Computed values

* orthorhombic Cs20Li2Ag8BiTa9Te40 (space group F222): r2SCAN+rVV10 net magnetization 0.00 Bohr magnetons per atom
* triclinic MgW4O12 (space group P1), neutral O vacancy: r2SCAN+U ΔM_tot per vacancy 0.00 Bohr magnetons
* triclinic Cs4Fe5Ge7O24 (space group P-1): r2SCAN+U maximum local magnetic moment 3.80 Bohr magnetons, net magnetization 0.00 T, energetic preference for ferromagnetism over the lowest-lying alternative ordering -38 meV per magnetic atom
* Y2Ni2Sn (space group Immm), (011) surface, no spin: r²SCAN γ_surf 1.35 J m-2
* pyrite-type SiO2: PBE0 (remark: without LO-TO splitting) maximum zone-center phonon frequency (no LO-TO splitting) 843 cm-1 [observed: SiO2 (P42/mnm): highest zone-centre phonon = 966.2 cm⁻¹ (Raman)]
* orthorhombic GeAs2Te5 (space group Pnma): r2SCAN+rVV10 net magnetization 0.00 Bohr magnetons per atom
* monoclinic InGa5O8F2(001) surface (space group C2/m), atoms: as cut: band alignment in G0W0 (on r2SCAN's bands) ionization energy (G0W0) 10.74 eV, electron affinity χ at the G_0W_0 level 6.30 eV
* SmAu4Si2 (space group Cmmm), (130) surface: r²SCAN γ_surf 1.05 J m-2
* orthorhombic Bi2Hf24Zr11Ge11O96 (space group Imm2): r²SCAN enthalpy of formation -3.21 eV atom⁻¹
* orthorhombic Li2AgAs (space group Pnma): r2SCAN+rVV10 ρ_calc 4.65 g/cc, E_coh per atom 2.83 eV atom⁻¹
* Na2La2AlV2O10 (space group I4/mmm): r²SCAN maximum local magnetic moment 0.30 Bohr magnetons, net magnetization 0.00 T, magnitude of the spin polarisation P at the Fermi energy 0.00 %, energetic preference for ferromagnetism over the lowest-lying alternative ordering -31 meV per magnetic atom
* trigonal Ra3Pb6Te2Se7 (space group P-31m): r2SCAN+rVV10 ionisation energy of a hydrogen-like donor 0.8 meV, effective Bohr radius of a hydrogenic donor 129.6 angstrom, total (electronic + ionic) dielectric constant ε0 for screening of a point charge 73.8
* tetragonal CsIn4As3Se2 (space group P-4m2): r2SCAN+rVV10 shear modulus 22 GPa, Young's modulus 56 GPa
* MgZn2S3 (space group Cmc21): HSE06 calculated Eg^dir 3.83 eV
* trigonal InSiAsO6 (space group P312): DD-r2SCANH with spin-orbit coupling smallest vertical gap relative to the band gap Eg, both from DD-r2SCANH 0.19 eV
* orthorhombic Rh2(TeO3)3 (space group Pnma): r²SCAN compression modulus 53 GPa
* tetragonal Ca2Mg9Rh4(101) surface (space group I4/mmm): r²SCAN γ_surf 0.88 J m-2
* rhombohedral KPrSe2(10-17) surface (space group R-3m): r2SCAN+rVV10 γ_surf 0.53 J m-2
* orthorhombic CaGdLuO4 (space group Pnma): r²SCAN enthalpy of formation -3.58 eV atom⁻¹
* tetragonal SrHgMo2O8 (space group I-4): HSE06 calculated band-gap energy 3.23 eV
* rhombohedral PbZrO3 (space group R-3): r²SCAN V/N 17.5 Å³ per atom [observed: PbZrO3 (Pbam): volume = 14.25 Å³/atom (300 K, diffraction)]
* rhombohedral Ba6Bi2Mg2Te5 (space group R-3m): r2SCAN+rVV10 ρ_calc 5.33 g/cc, E_coh per atom 3.96 eV atom⁻¹
* LiReO2F4 (space group P-421m), (113) surface: r2SCAN+rVV10 γ_surf 0.25 J m-2
* tetragonal Mg2HgCdS4 (space group I-42m): HSE06 V/N 24.1 Å³ per atom
* orthorhombic Mn5FeCo6 (space group Cmmm): r²SCAN shear modulus 115 GPa, Young's modulus 291 GPa
* Bi2Be3S6 (space group I-43m): HSE06 calculated band-gap energy 3.28 eV
* Tl2Ge2O7 (space group Fd-3m): r²SCAN enthalpy of formation -1.35 eV atom⁻¹
* monoclinic La8Ni3CoO16 (space group C2/m): r²SCAN shear modulus 47 GPa, Young's modulus 126 GPa
* tetragonal ZrFe2Si2(103) surface (space group I4/mmm): r²SCAN work function 4.26 eV
* cubic Rb3BiO3(201) surface (space group P2_13): r²SCAN γ_surf 0.30 J m-2
* orthorhombic ordered Cd0.75Zn0.25Te(230) surface (space group Pmn2_1): r2SCAN+rVV10 γ_surf 0.35 J m-2
* cubic Co2Ni3 (space group P4_132): r²SCAN ρ_calc 9.00 g/cc, E_hull (compound itself excluded from the hull) 83 meV/atom, E_coh per atom 4.62 eV atom⁻¹, DOS at EF 0.94 per eV per atom [observed: Co0.4Ni0.6 (alloy, Fm-3m): density = 9 g/cm³ (film, electrodeposited)]